Q: What does PBE give for a silicon-on-gallium substitution (6-fold site) in alpha-Ga₄GeO₈ (1/8 substitution)?
A: The calculated largest eigenvalue gap in the neighborhood of the Fermi level is 1.863 eV and the calculated HOMO-LUMO energy gap ΔEHL is 0.000 eV.

Task: estimate the HSEsol result for tetragonal ZnLaSbO (100) (space group P4/nmm) (4.2 Å thick layer).
Answer: electron affinity 2.71 eV

Q: What does PBE give for phi-In₂Ag (space group I4/mcm)?
A: The volume is 23.4 Å³/atom.
As measured, it has a volume of 22.17 Å³/atom (diffraction).

Q: What does r²SCAN give for monoclinic SnSi₄C₃Ge₂ (space group Cm)?
A: The electronic density of states near the Fermi level (within about 0.4 eV) is 0.150 states/eV per atom.

Q: What does r²SCAN give for monoclinic InScYN₃ (100) (space group C2/m) (14.7 Å thick layer)?
A: The electron affinity is 2.31 eV.

Q: What does MACE-MPA-0 (machine-learned potential) give for the (010) surface of beta-Ga2Se3 (space group Cc) (5.8 Å film)?
A: The γ_surf is 0.26 J/m^2.

Task: estimate the LDA result for trigonal InAgAu₃ (space group P3m1).
Answer: electronic density of states near the Fermi level (within about 0.2 eV) 0.326 states/eV per atom

Q: What does rev-vdW-DF2 give for a nanosheet of 2H-MoTe₂ (1-layer)?
A: The ionization potential (IP) is 4.99 eV.
In the lab, MoTe2 (P63/mmc) shows an ionisation energy of 4.9 eV ((0001) face, photoemission).

Q: What does rVV10 give for As substituting for Te (site 1 of 2) in a sheet of GeSb2Se2Te2 (1 in 8) (remark: doubtful)?
A: The work function Φ is 5.76 eV.

Q: What does r2SCAN+rVV10 give for tetragonal ordered Mg₀.₅Zn₀.₅O (001) (space group I4₁/amd) (10.6 Å thick layer) (remark: doubtful: it includes the strain energy of another functional's geometry)?
A: The γ_surf is 1.17 J/m^2.

Task: estimate the r2SCAN+D3(BJ)-ATM result for α′-Ag3In (space group Pm-3m).
Answer: volume 18.1 Å³/atom
As measured, it has a volume of 17.79 Å³/atom (diffraction).

Task: estimate the PBEsol result for a neutral Si vacancy (site 1 of 2) in GeSi3O8 (space group P-4) (24-atom cell).
Answer: total spin moment ms of the cell 3.999 Bohr magnetons and largest on-site spin moment 0.770 Bohr magnetons

Task: estimate the r²SCAN result for a nanosheet of ordered HfTe₀.₂₅S₁.₇₅ (remark: doubtful: the cell and its end members may not have kept one structure).
Answer: ΔE_mix vs. isostructural 2D HfS₂ and 2D HfTe₂ 4.164 meV per atom

Task: estimate the PBE result for trigonal Zn₃CdMg₂S₃Se₃ (space group P31m).
Answer: static εr 9.4

Task: estimate the PBEsol result for L10 CuNi (110) (8.7 Å thick layer).
Answer: work function Φ 4.97 eV

Q: What does AM05 give for a neutral potassium interstitial in tetragonal AlK₂F₅ (space group P4/mmm) (supercell of 32 atoms) (remark: doubtful)?
A: The total spin moment ms of the cell is 0.111 Bohr magnetons and the largest on-site spin moment is 0.013 Bohr magnetons.

Task: estimate the revPBE result for monoclinic PtFeSi₂ (001) (space group P2₁) (9.3 Å thick layer) (remark: doubtful).
Answer: calculated band gap Eg 0.00 eV

Task: estimate the PBE result for a neutral N vacancy in HfZr2CN2 (space group Immm) (30-atom cell).
Answer: electronic density of states near the Fermi level (within about 0.4 eV) 0.273 states/eV per atom

Task: estimate the PBE+D3(BJ) result for As substituting for S in 2H-WS2 (space group P63/mmc) (under +3% of biaxial strain in the (0001) plane, 1 in 16).
Answer: calculated HOMO-LUMO energy gap ΔEHL 0.000 eV

Task: estimate the MACE-MPA-0 (machine-learned potential) result for α-quartz GeO₂ (0001) (space group P3₁21) (5.8 Å thick layer).
Answer: γ_surf 1.52 J/m^2

Task: estimate the PET-OMat-S (machine-learned potential) result for orthorhombic Al₃In₂P₄As (space group Imm2).
Answer: enthalpy of formation -0.45 eV per atom

Task: estimate the PBE result for a neutral platinum vacancy defect in trigonal PtPdTe₂Se₂ (space group P3m1) (24-atom simulation cell, with respect to the elemental phases) (remark: doubtful: it includes the strain energy of another functional's geometry).
Answer: formation energy E_f 1.42 eV

Task: estimate the SevenNet-0 (machine-learned potential) result for an iron-on-platinum substitution in tetragonal PtBaSi₃ (space group I4mm) (1/5 substitution).
Answer: energy of substitution 1.48 eV

Q: What does PBE+D3(BJ) give for the (101̄1) surface plane of akimotoite (MgSiO₃) (3.9 Å thick layer)?
A: The ionization potential (IP) is 5.20 eV.